DFT results

| Compound | Space group | Theory | Result | observed |
|---|---|---|---|---|
| Ti₃NS₃ | P2₁/m | r2SCAN | spectral reflectance R(λ) at 450 nm 33 %; spectral reflectance R(λ) at 550 nm 42 %; spectral reflectance R(λ) at 633 nm 46 %; spectral reflectance R(λ) at 650 nm 46 % | - |
| Ni₁₅Mn₂Sc₂ | R3̄m | r2SCAN | total magnetic moment per atom 0.78 μB/atom | - |
| Na5RuO5 | C2/m | r2SCAN | E_hull 60 meV/atom; cohesive energy 3.82 eV per atom; mass density 3.57 g/cm^3 | - |
| EuPtIn4 | Cmcm | r2SCAN | partial DOS of Eu 5d states at EF per eV and Eu atom 0.34; partial DOS of Eu 4f states at EF per eV and Eu atom 0.50; partial DOS of Pt 5d states at EF per eV and Pt atom 0.17; partial DOS of In 5s states at EF per eV and In atom 0.059; partial DOS of In 5p states at EF per eV and In atom 0.25 | - |
| TiPt9In2 | P4/mmm | r2SCAN | ωp 3.38 eV; Fermi velocity vF (rms) 3.42 ×10⁵ m/s; figure of merit ρ0λ 16.4 ×10⁻¹⁶ Ω m²; lowest plasma frequency ωp 3.00 eV; highest plasma frequency ωp in any direction 3.55 eV; product of resistivity and electron mean free path along the most favourable axis 14.9 ×10⁻¹⁶ Ω m² | - |
| K2CaCdP2 | Ibam | r2SCAN+rVV10 | mh* (∥ a) 0.69 m0; m*h,∥c 1.4 m0; effective mass of holes in the b direction 5.1 m0 | - |
| Sr2NiPt2 | Immm | r2SCAN | Fermi-level density of states 0.45 per eV per atom | - |
| GaCr₃CN | P3̄m1 | HSE06 | calculated energy gap 0.00 eV | - |
| MoO₃ | Pnma | r2SCAN + SOC | r2SCAN band gap with spin-orbit coupling 2.07 eV | band gap = 3.2 eV (orthorhombic alpha-MoO3) |
| CoNi₃Te₈ | C2/m | r2SCAN+rVV10 | lightness (L*) 82; CIELAB red-green coordinate a* 0.00; colour coordinate b* 6; chroma C* 6 | - |
| NpPb₂SrO₆ | R3 | r2SCAN | Np–O nearest-neighbor distance 2.07 Å; Sr–O nearest-neighbor distance 2.43 Å; Pb–O nearest-neighbor distance 2.53 Å | - |
| LaNi6Cu6 | Immm | r2SCAN | interband imaginary permittivity ε″ at 0.5 eV 95; interband imaginary permittivity ε″ at 0.75 eV 60; interband imaginary permittivity ε″ at 1 eV 41; interband imaginary permittivity ε″ at 1.25 eV 30; interband imaginary permittivity ε″ at 1.5 eV 24; interband imaginary permittivity ε″ at 2 eV 19 | - |
| In₂FeLa₆ | P6̄2m | r2SCAN | average Bader volume per La atom 29.2 Å^3; average Bader volume per Fe atom 30.5 Å^3; average Bader volume per In atom 41.2 Å^3 | - |
| RhSbO4 | Pnc2 | r2SCAN | average Rh Bader charge 1.47 e; average Sb Bader charge 3.05 e; average O Bader charge -1.13 e | - |
| Pt₃IrLa₈Te₄ | R3̄m | r2SCAN+rVV10 | elastic stiffness C11 99.4 GPa; elastic stiffness C12 41.2 GPa; elastic stiffness C13 49.1 GPa; elastic stiffness C33 112 GPa; elastic stiffness C44 23.5 GPa; elastic stiffness C14 -6.6 GPa | - |
| Y5Pt2Sb | I4/mcm | r2SCAN | Y–Pt nearest-neighbor distance 2.94 Å; Y–Sb nearest-neighbor distance 3.30 Å | - |
| Ga₂MnHf₆ | P6̄2m | r2SCAN | total magnetic moment per atom 0.00 μB/atom | - |
| PrNi2Sn2 | I4/mmm | r2SCAN | 5d orbital population per Pr atom (occupied states) 2.2; centroid of the occupied Pr 5d PDOS (EF = 0) -2.11 eV; 3d orbital population per Ni atom (occupied states) 9.0; centroid of the occupied Ni 3d PDOS (EF = 0) -1.65 eV; 5s orbital population per Sn atom (occupied states) 1.4; centroid of the occupied Sn 5s PDOS (EF = 0) -7.88 eV | - |
| ZnPt₃Y₄ | Pmm2 | r2SCAN | G 30.9 GPa; E 83.8 GPa; Poisson's ratio (μ) 0.35; mass density 9.32 g/cm^3; K 95.6 GPa; universal anisotropy index A^U 0.42 | - |
| BaPd4F12 | Im-3m | r2SCAN | average Ba Bader charge 1.74 e; average Pd Bader charge 1.50 e; average F Bader charge -0.64 e | - |
| TlNa₅O₄ | Pbca | r2SCAN shifted to the HSE06 gap | calculated absorption edge offset above Eg 0.01 eV; direct absorption edge (α = 10 μm⁻¹) 2.98 eV; α_dir(589 nm) 0.00 per μm; ideal PCE at 0.5 μm absorber thickness (direct transitions only) 11.2 % | - |
| Ca5PdAu4 | P4/mmm | r2SCAN | ωp 5.96 eV; Fermi velocity vF (rms) 7.43 ×10⁵ m/s; figure of merit ρ0λ 11.5 ×10⁻¹⁶ Ω m²; lowest plasma frequency ωp 5.92 eV; highest plasma frequency ωp in any direction 5.98 eV; product of resistivity and electron mean free path along the most favourable axis 11.0 ×10⁻¹⁶ Ω m² | - |
| ZnYRbS₃ | Cmcm | r2SCAN+rVV10 | mh* (∥ a) 0.37 m0; m*h,∥c 3.3 m0; effective mass of holes in the b direction 4.3 m0 | - |
| RuRhPt2 | Cm | r2SCAN | maximum ρλ over the transport axes 13.5 ×10⁻¹⁶ Ω m² | - |
| Y3Ag4Ge2Si2 | Immm | r2SCAN | electric field gradient Vzz at Ag -3.05 ×10²¹ V/m²; quadrupole asymmetry parameter for silver 0.21; electric field gradient Vzz at Ge 8.70 ×10²¹ V/m²; quadrupole asymmetry parameter for germanium 0.63; unsigned quadrupole coupling constant (QCC) of Ge 41.2 MHz; highest pure quadrupole resonance frequency of germanium 6.65 MHz | - |
| AgKF₃ | Pnma | r2SCAN | conduction-band effective mass 0.99 m0 | - |
| VCs₂F₆ | Cmcm | r2SCAN+U | a-axis electron effective mass 30 m0 | - |
| Ca8AuBi5 | I-4 | r2SCAN+rVV10 | elastic stiffness C11 77.6 GPa; elastic stiffness C12 17.9 GPa; elastic stiffness C13 19.0 GPa; elastic stiffness C33 75.7 GPa; elastic stiffness C44 14.8 GPa; elastic stiffness C66 18.8 GPa | - |
| La4RuPt | C2/c | r2SCAN | real part of the dielectric constant at a wavelength of 633 nm 3.5; imaginary part of the dielectric constant at a wavelength of 633 nm 15 | - |
| Al₆Cu₆Zr | Immm | r2SCAN | 4d orbital population per Zr atom (occupied states) 3.4; centroid of the occupied Zr 4d PDOS (EF = 0) -2.18 eV; 3d orbital population per Cu atom (occupied states) 9.7; centroid of the occupied Cu 3d PDOS (EF = 0) -3.87 eV; 3p orbital population per Al atom (occupied states) 2.5; centroid of the occupied Al 3p PDOS (EF = 0) -3.96 eV | - |
| InIBr | C2 | r2SCAN+rVV10 | E_hull 48 meV/atom; cohesive energy 2.57 eV per atom; mass density 4.47 g/cm^3; formation energy with SOC -0.705 eV per atom | - |
| RuRbF₆ | R3̄m | r2SCAN | calculated minimum direct band gap 2.28 eV | - |